First-principles data

crystal  space group  case  theory  remark  result  lab value
zinc-blende Sn0.5Ge0.5  -  -  DFT (r2SCAN)  -  electronic DOS in a window of about ±0.2 eV centered on the Fermi energy 0.015 states/eV per atom  -
cubic ZnGa2  Fm-3m, No. 225  -  DFT (PBE)  -  electronic DOS in a window of about ±0.2 eV centered on the Fermi energy 0.348 states/eV per atom  -
cubic LiRuGa2  Fm-3m, No. 225  -  DFT (PBEsol)  -  electronic DOS in a window of about ±0.2 eV centered on the Fermi energy 0.415 states/eV per atom; average Fermi velocity 7.131 10⁵ m/s; Hill shear modulus 47.96 GPa; VRH-averaged elastic modulus E 128.3 GPa; C11 153.3 GPa; C12 121.2 GPa  -
tetragonal ScAu2  I4/mmm, No. 139  -  optB86b-vdW  -  electronic DOS in a window of about ±0.2 eV centered on the Fermi energy 0.364 states/eV per atom; average Fermi velocity 5.727 10⁵ m/s  -
orthorhombic AlCu3  Pmmm, No. 47  on the lattice of NiCu3  DFT (r2SCAN)  -  electronic DOS in a window of about ±0.2 eV centered on the Fermi energy 0.266 states/eV per atom; unscreened plasma energy averaged over polarisation directions 8.909 eV; orientation-averaged ρλ product 7.138 10⁻¹⁶ Ω m²  -
LuCu2Si2  I4/mmm  -  PBE+SOC  -  electronic DOS in a window of about ±0.2 eV centered on the Fermi energy 0.200 states/eV per atom  -
cubic Ti (titanium)  Fm-3m, No. 225  at 4 GPa  DFT-LDA  -  electronic DOS in a window of about ±0.2 eV centered on the Fermi energy 1.599 states/eV per atom; average Fermi velocity 3.743 10⁵ m/s; unscreened plasma energy averaged over polarisation directions 6.342 eV; orientation-averaged ρλ product 4.972 10⁻¹⁶ Ω m²  Ti (P63/mmc) at ambient pressure: plasma energy = 2.52 eV (Drude fit by eye to infrared optical constants)
antiperovskite Ti3AlC  -  -2.25% biaxial strain in the (001) plane  DFT (PBEsol)  -  electronic DOS in a window of about ±0.2 eV centered on the Fermi energy 0.589 states/eV per atom; unscreened plasma energy averaged over polarisation directions 3.200 eV; intraband plasma energy for polarisation parallel to the basal plane 3.049 eV; ħω_p,c 3.483 eV; orientation-averaged ρλ product 15.14 10⁻¹⁶ Ω m²; ab-plane ρ × λ 16.50 10⁻¹⁶ Ω m²  -
trigonal TiTaCN  P3m1, No. 156  on the lattice of ZrTaCN  DFT (PBEsol)  -  electronic DOS in a window of about ±0.2 eV centered on the Fermi energy 0.305 states/eV per atom; average Fermi velocity 3.800 10⁵ m/s; unscreened plasma energy averaged over polarisation directions 3.557 eV; intraband plasma energy for polarisation parallel to the basal plane 3.054 eV; ħω_p,c 4.395 eV; orientation-averaged ρλ product 17.38 10⁻¹⁶ Ω m²  -
tetragonal HfTiNbN3  I4mm, No. 107  -  DFT (r2SCAN)  -  electronic DOS in a window of about ±0.2 eV centered on the Fermi energy 0.316 states/eV per atom; unscreened plasma energy averaged over polarisation directions 7.102 eV; intraband plasma energy for polarisation parallel to the basal plane 8.599 eV; ħω_p,c 1.855 eV; orientation-averaged ρλ product 8.140 10⁻¹⁶ Ω m²; ab-plane ρ × λ 5.599 10⁻¹⁶ Ω m²  -
AlB2-type magnesium diboride  P6/mmm, No. 191  at 20 GPa  DFT (PBE)  -  electronic DOS in a window of about ±0.2 eV centered on the Fermi energy 0.218 states/eV per atom; average Fermi velocity 8.712 10⁵ m/s  -
cubic Laves phase LaAl2  Fd-3m  -  DFT (r2SCAN)  -  electronic DOS in a window of about ±0.2 eV centered on the Fermi energy 0.582 states/eV per atom; unscreened plasma energy averaged over polarisation directions 3.787 eV; orientation-averaged ρλ product 16.45 10⁻¹⁶ Ω m²  -
L12 TiZn3  -  -  DFT (PBEsol)  -  electronic DOS in a window of about ±0.2 eV centered on the Fermi energy 0.767 states/eV per atom; average Fermi velocity 3.663 10⁵ m/s; unscreened plasma energy averaged over polarisation directions 4.883 eV; orientation-averaged ρλ product 9.002 10⁻¹⁶ Ω m²  -
trigonal RuAgRh2  P3m1, No. 156  -  revPBE  -  electronic DOS in a window of about ±0.2 eV centered on the Fermi energy 1.341 states/eV per atom; average Fermi velocity 3.014 10⁵ m/s  -
TiGa  Pm-3m  -  DFT (PBE)  -  electronic DOS in a window of about ±0.2 eV centered on the Fermi energy 1.324 states/eV per atom; average Fermi velocity 2.632 10⁵ m/s  -
tetragonal lanthanum dicarbide  -  +1% biaxial strain in the (001) plane  DFT (PBEsol)  -  electronic DOS in a window of about ±0.2 eV centered on the Fermi energy 0.340 states/eV per atom; average Fermi velocity 7.278 10⁵ m/s; unscreened plasma energy averaged over polarisation directions 5.692 eV; intraband plasma energy for polarisation parallel to the basal plane 5.247 eV; ħω_p,c 6.492 eV; orientation-averaged ρλ product 12.40 10⁻¹⁶ Ω m²  -
AlB2-type NbB2  P6/mmm  -  rev-vdW-DF2  -  electronic DOS in a window of about ±0.2 eV centered on the Fermi energy 0.342 states/eV per atom; average Fermi velocity 8.169 10⁵ m/s  -
tetragonal hafnium dihydride  -  -  DFT (PBE)  -  electronic DOS in a window of about ±0.2 eV centered on the Fermi energy 0.175 states/eV per atom; Hill shear modulus 35.25 GPa; VRH-averaged elastic modulus E 97.97 GPa; C11 244.3 GPa; C12 103.9 GPa; C13 117.5 GPa  -
LaAgSb2  P4/nmm  -  DFT (PBE)  doubtful  electronic DOS in a window of about ±0.2 eV centered on the Fermi energy 0.271 states/eV per atom  -
tetragonal NiAgIr2  P4/mmm, No. 123  -  DFT-LDA  -  electronic DOS in a window of about ±0.2 eV centered on the Fermi energy 1.380 states/eV per atom  -
tetragonal Ti2CuGa  I4/mmm, No. 139  on the lattice of Ti2CuAl  DFT (PBE)  -  electronic DOS in a window of about ±0.2 eV centered on the Fermi energy 1.054 states/eV per atom; average Fermi velocity 3.447 10⁵ m/s; spin polarization near the Fermi level -8.46 %; maximum local spin moment 0.281 μ_B  -
hexagonal TaSi2 (tantalum disilicide)  P6222, No. 180  on the lattice of CrSi2  DFT (r2SCAN)  -  electronic DOS in a window of about ±0.2 eV centered on the Fermi energy 0.344 states/eV per atom  -
theta-tantalum nitride  -  +4.5% uniaxial strain along [0001]  DFT (PBE)  -  electronic DOS in a window of about ±0.2 eV centered on the Fermi energy 0.034 states/eV per atom; E_strained − E_unstrained 47.87 meV/atom; axial stress under uniaxial loading (tensile positive) 30.55 GPa  -
trigonal VZr2N3  P-3m1, No. 164  -  DFT (PBEsol)  doubtful  electronic DOS in a window of about ±0.2 eV centered on the Fermi energy 0.498 states/eV per atom; Hill shear modulus 157.5 GPa; VRH-averaged elastic modulus E 398.1 GPa; C11 466.4 GPa; C12 155.2 GPa; C13 209.9 GPa  -
orthorhombic Hf2TiC3  Immm, No. 71  -  DFT (r2SCAN)  -  electronic DOS in a window of about ±0.2 eV centered on the Fermi energy 0.124 states/eV per atom  -
trigonal Nb2B  P-3m1, No. 164  on the lattice of Nb2C  DFT (PBE)  -  electronic DOS in a window of about ±0.2 eV centered on the Fermi energy 0.646 states/eV per atom; average Fermi velocity 3.995 10⁵ m/s  -
hexagonal close-packed yttrium  -  -  AM05  -  electronic DOS in a window of about ±0.2 eV centered on the Fermi energy 1.944 states/eV per atom; average Fermi velocity 2.607 10⁵ m/s  -
cubic TiSi (titanium monosilicide)  Fm-3m, No. 225  -  DFT (PBEsol)  -  electronic DOS in a window of about ±0.2 eV centered on the Fermi energy 0.299 states/eV per atom; average Fermi velocity 3.510 10⁵ m/s; unscreened plasma energy averaged over polarisation directions 2.430 eV; orientation-averaged ρλ product 34.91 10⁻¹⁶ Ω m²  -
Au2InSn  P-6m2  on the lattice of Au2AgSn  DFT (r2SCAN)  -  electronic DOS in a window of about ±0.2 eV centered on the Fermi energy 0.279 states/eV per atom; average Fermi velocity 11.34 10⁵ m/s  -
fluorite-type vanadium dihydride  -  -1% biaxial strain in the (001) plane  DFT (PBEsol)  -  electronic DOS in a window of about ±0.2 eV centered on the Fermi energy 0.447 states/eV per atom; average Fermi velocity 3.592 10⁵ m/s; unscreened plasma energy averaged over polarisation directions 5.212 eV; intraband plasma energy for polarisation parallel to the basal plane 5.146 eV; ħω_p,c 5.343 eV; orientation-averaged ρλ product 7.025 10⁻¹⁶ Ω m²  -
CsCl-type ruthenium aluminide  -  -  WC+SOC  -  electronic DOS in a window of about ±0.2 eV centered on the Fermi energy 0.764 states/eV per atom; average Fermi velocity 5.628 10⁵ m/s  -
antifluorite Mg2Sn  Fm-3m  at 1.5 GPa  LAK  -  electronic DOS in a window of about ±0.2 eV centered on the Fermi energy 0.053 states/eV per atom  -